First-principles data

r2SCAN meta-GGA predicts that Sc2MgNb (P4/mmm) has a nearest neighbours (Mg–Mg) of 3.04 Å, a nearest neighbours (Nb–Nb) of 3.04 Å and a nearest neighbours (Sc–Sc) of 3.04 Å.
r2SCAN meta-GGA predicts that Sr$_2$CoPdAs$_4$ (Amm2) has a formation energy of -0.78 eV/atom.
r2SCAN meta-GGA gives ScTi$_2$Al$_3$ (Imma) a states at the Fermi level per eV per atom of its element (Sc 3d) of 0.70, a states at the Fermi level per eV per atom of its element (Ti 3d) of 0.95 and a states at the Fermi level per eV per atom of its element (Al 3p) of 0.20.
r2SCAN meta-GGA gives Gd3CoNi (C2/m) a magnetisation of 2.24 T and a spin polarisation at Fermi level of 14 %. Measurements on it find a net moment of 4.42 μB/atom (in a field of 70 kOe, at 5 K, by magnetisation measurements, on a polycrystal).
r2SCAN meta-GGA gives Zr$_2$IrAl$_3$ (R$\bar{3}$m) a unscreened plasma energy of free electrons of 3.90 eV, a least unscreened plasma energy over polarisations of 3.60 eV, a lowest plasmon of 18.04 eV, a plasmonic quality −ε1/ε2 at 633 nm of 0.20, a sunlight absorbed by an opaque piece of 41 % and a daylight through a 10 nm film of 24 %.
r2SCAN meta-GGA predicts that BaRh2Ga3 (Cmcm) has a formation energy of -0.72 eV/atom.
r2SCAN shifted to the HSE06 gap gives BaPd3F9 (C2221) a calculated onset above band gap of 0.00 eV, an onset of direct absorption at 10 per μm of 1.13 eV, a direct absorption at 589 nm of 1.2 per μm and an efficiency of an ideal solar cell 0.5 μm thick by direct absorption of 25.2 %.
r2SCAN+rVV10 gives C16H12CdN6S4 (P21/c) a shear modulus of 6.5 GPa, a Young's modulus of 17.0 GPa, a Poisson ratio of 0.31, a density of 1.82 g/cm³, a hydrostatic bulk modulus of 14.9 GPa and a universal anisotropy index of 1.0.